* Co4 Ga1 Tb1 (space group No. 65): DFT (r2SCAN) (remark: 4f moments left out) net spin moment 0.00 μB/atom; vs experimental value: Co4 Ga1 Tb1 (alloy, P6/mmm): saturation moment per atom 0.6667 μB (4 K, magnetisation to 9 T)